First-principles data

r²SCAN, harmonic predicts that AsGeNaO5 (C2/c) has a lowest zone-centre optical mode frequency calculated with r2SCAN (negative if imaginary) of 96 cm^-1, a max. phonon frequency at q = 0 (r2SCAN, without NAC) of 926 cm^-1, a r2SCAN minimum phonon frequency ω_min over cell-doubling modes (< 0 if imaginary) of 75 cm^-1, a most negative vibrational frequency with the r2SCAN meta-GGA (0 if all frequencies are real) of 0 cm^-1, an ω_max (r2SCAN) of 937 cm^-1 and a first moment of the normalized r2SCAN phonon density of states of 404 cm^-1.
r²SCAN, harmonic gives tetragonal LiO2Y a lowest zone-centre optical mode frequency calculated with r2SCAN (negative if imaginary) of -56 cm^-1, a max. phonon frequency at q = 0 (r2SCAN, without NAC) of 511 cm^-1, a r2SCAN minimum phonon frequency ω_min over cell-doubling modes (< 0 if imaginary) of -70 cm^-1, a most negative vibrational frequency with the r2SCAN meta-GGA (0 if all frequencies are real) of -80 cm^-1 and an ω_max (r2SCAN) of 697 cm^-1.
r²SCAN, harmonic predicts that B4TiY (P6/mmm) has a lowest zone-centre optical mode frequency calculated with r2SCAN (negative if imaginary) of 221 cm^-1, a max. phonon frequency at q = 0 (r2SCAN, without NAC) of 793 cm^-1, a r2SCAN minimum phonon frequency ω_min over cell-doubling modes (< 0 if imaginary) of 132 cm^-1, a most negative vibrational frequency with the r2SCAN meta-GGA (0 if all frequencies are real) of 0 cm^-1, an ω_max (r2SCAN) of 794 cm^-1 and a first moment of the normalized r2SCAN phonon density of states of 481 cm^-1.
harmonic phonons (r²SCAN, with PBE+U's Born charges) gives NiCN2 (P63/mmc) a lowest zone-centre optical mode frequency calculated with r2SCAN (negative if imaginary) of 57 cm^-1, a max. phonon frequency at q = 0 (r2SCAN, without NAC) of 2142 cm^-1, a r2SCAN minimum phonon frequency ω_min over cell-doubling modes (< 0 if imaginary) of 39 cm^-1, a most negative vibrational frequency with the r2SCAN meta-GGA (0 if all frequencies are real) of 0 cm^-1, an ω_max (r2SCAN) of 2191 cm^-1 and a first moment of the normalized r2SCAN phonon density of states of 568 cm^-1. In experiments on NiCN2 (P63/mmc), the highest zone-centre phonon is 2040 cm⁻¹ (powder, infrared absorption in KBr).
r²SCAN+rVV10, harmonic gives ClLiO2Pb2 (Cm) a lowest zone-centre optical mode frequency calculated with r2SCAN (negative if imaginary) of 56 cm^-1, a max. phonon frequency at q = 0 (r2SCAN, without NAC) of 600 cm^-1, a r2SCAN minimum phonon frequency ω_min over cell-doubling modes (< 0 if imaginary) of 23 cm^-1, a most negative vibrational frequency with the r2SCAN meta-GGA (0 if all frequencies are real) of 0 cm^-1, an ω_max (r2SCAN) of 641 cm^-1 and a first moment of the normalized r2SCAN phonon density of states of 234 cm^-1.
r²SCAN, harmonic predicts that MoO6Ra2Sr (I4/m) has a lowest zone-centre optical mode frequency calculated with r2SCAN (negative if imaginary) of 35 cm^-1, a max. phonon frequency at q = 0 (r2SCAN, without NAC) of 783 cm^-1, a r2SCAN minimum phonon frequency ω_min over cell-doubling modes (< 0 if imaginary) of 43 cm^-1, a most negative vibrational frequency with the r2SCAN meta-GGA (0 if all frequencies are real) of 0 cm^-1, an ω_max (r2SCAN) of 783 cm^-1 and a first moment of the normalized r2SCAN phonon density of states of 268 cm^-1.
r²SCAN, harmonic gives PaRbS3 (Pm-3m) (element: Rb) a lowest zone-centre optical mode frequency calculated with r2SCAN (negative if imaginary) of 60 cm^-1, a max. phonon frequency at q = 0 (r2SCAN, without NAC) of 280 cm^-1, a r2SCAN minimum phonon frequency ω_min over cell-doubling modes (< 0 if imaginary) of -14 cm^-1, a most negative vibrational frequency with the r2SCAN meta-GGA (0 if all frequencies are real) of -14 cm^-1, an ω_max (r2SCAN) of 436 cm^-1 and a r2SCAN octahedral tilt mode frequency (negative if imaginary) of -14 cm^-1.
r²SCAN, harmonic gives Ba3Lu2O6 (R-3c) (element: Lu) a lowest zone-centre optical mode frequency calculated with r2SCAN (negative if imaginary) of 69 cm^-1, a max. phonon frequency at q = 0 (r2SCAN, without NAC) of 578 cm^-1, a r2SCAN minimum phonon frequency ω_min over cell-doubling modes (< 0 if imaginary) of 48 cm^-1, a most negative vibrational frequency with the r2SCAN meta-GGA (0 if all frequencies are real) of 0 cm^-1, an ω_max (r2SCAN) of 591 cm^-1 and a first moment of the normalized r2SCAN phonon density of states of 234 cm^-1.
r²SCAN, harmonic gives Pd3Sb (Cmcm) a lowest zone-centre optical mode frequency calculated with r2SCAN (negative if imaginary) of 44 cm^-1, a max. phonon frequency at q = 0 (r2SCAN, without NAC) of 215 cm^-1, a r2SCAN minimum phonon frequency ω_min over cell-doubling modes (< 0 if imaginary) of -31 cm^-1, a most negative vibrational frequency with the r2SCAN meta-GGA (0 if all frequencies are real) of -31 cm^-1 and an ω_max (r2SCAN) of 215 cm^-1.
r²SCAN, harmonic gives Li2O4ScY (I-4m2) a lowest zone-centre optical mode frequency calculated with r2SCAN (negative if imaginary) of 46 cm^-1, a max. phonon frequency at q = 0 (r2SCAN, without NAC) of 559 cm^-1, a r2SCAN minimum phonon frequency ω_min over cell-doubling modes (< 0 if imaginary) of -40 cm^-1, a most negative vibrational frequency with the r2SCAN meta-GGA (0 if all frequencies are real) of -55 cm^-1 and an ω_max (r2SCAN) of 733 cm^-1.
r²SCAN+rVV10, harmonic gives IrPSe (P213) a lowest zone-centre optical mode frequency calculated with r2SCAN (negative if imaginary) of 131 cm^-1, a max. phonon frequency at q = 0 (r2SCAN, without NAC) of 426 cm^-1, a r2SCAN minimum phonon frequency ω_min over cell-doubling modes (< 0 if imaginary) of 88 cm^-1, a most negative vibrational frequency with the r2SCAN meta-GGA (0 if all frequencies are real) of 0 cm^-1, an ω_max (r2SCAN) of 436 cm^-1 and a first moment of the normalized r2SCAN phonon density of states of 257 cm^-1.
r²SCAN+rVV10, harmonic predicts that K2TlBiCl6 (Fm-3m) has a lowest zone-centre optical mode frequency calculated with r2SCAN (negative if imaginary) of -68 cm^-1, a max. phonon frequency at q = 0 (r2SCAN, without NAC) of 280 cm^-1, a r2SCAN minimum phonon frequency ω_min over cell-doubling modes (< 0 if imaginary) of -67 cm^-1, a most negative vibrational frequency with the r2SCAN meta-GGA (0 if all frequencies are real) of -68 cm^-1 and an ω_max (r2SCAN) of 280 cm^-1.
r²SCAN+rVV10, harmonic predicts that PdSe4SnTl2 (I4/mcm) (element: Tl) has a lowest zone-centre optical mode frequency calculated with r2SCAN (negative if imaginary) of 20 cm^-1, a max. phonon frequency at q = 0 (r2SCAN, without NAC) of 261 cm^-1, a r2SCAN minimum phonon frequency ω_min over cell-doubling modes (< 0 if imaginary) of 15 cm^-1, a most negative vibrational frequency with the r2SCAN meta-GGA (0 if all frequencies are real) of 0 cm^-1, an ω_max (r2SCAN) of 268 cm^-1 and a first moment of the normalized r2SCAN phonon density of states of 112 cm^-1.
r²SCAN, harmonic predicts that BiO6Ra2Ta (Fm-3m) has a lowest zone-centre optical mode frequency calculated with r2SCAN (negative if imaginary) of -46 cm^-1, a max. phonon frequency at q = 0 (r2SCAN, without NAC) of 782 cm^-1, a r2SCAN minimum phonon frequency ω_min over cell-doubling modes (< 0 if imaginary) of 39 cm^-1, a most negative vibrational frequency with the r2SCAN meta-GGA (0 if all frequencies are real) of -46 cm^-1, an ω_max (r2SCAN) of 782 cm^-1 and a r2SCAN octahedral tilt mode frequency (negative if imaginary) of -46 cm^-1.
r²SCAN+rVV10, harmonic gives lead(II) fluoride (P-62m) a lowest zone-centre optical mode frequency calculated with r2SCAN (negative if imaginary) of -42 cm^-1, a max. phonon frequency at q = 0 (r2SCAN, without NAC) of 374 cm^-1, a r2SCAN minimum phonon frequency ω_min over cell-doubling modes (< 0 if imaginary) of -111 cm^-1, a most negative vibrational frequency with the r2SCAN meta-GGA (0 if all frequencies are real) of -111 cm^-1 and an ω_max (r2SCAN) of 375 cm^-1. Measurements on PbF2 (Fm-3m) find a highest zone-centre phonon of 257 cm⁻¹ (300 K, Raman scattering).
r²SCAN, harmonic gives TlIn2F7 (Cmmm) a lowest zone-centre optical mode frequency calculated with r2SCAN (negative if imaginary) of 30 cm^-1, a max. phonon frequency at q = 0 (r2SCAN, without NAC) of 531 cm^-1, a r2SCAN minimum phonon frequency ω_min over cell-doubling modes (< 0 if imaginary) of -39 cm^-1, a most negative vibrational frequency with the r2SCAN meta-GGA (0 if all frequencies are real) of -39 cm^-1 and an ω_max (r2SCAN) of 584 cm^-1.